BaPr2NiO5 (Immm): calculated and measured properties

### Volume
| source | value | notes |
|---|---|---|
| r²SCAN | 15.08 Å³/atom | calculated |
| r2SCAN+U+rVV10 | 15 Å³/atom | calculated |
| r2SCAN+U | 15.16 Å³/atom | calculated |
| expt. | 14.85 Å³/atom | diffraction |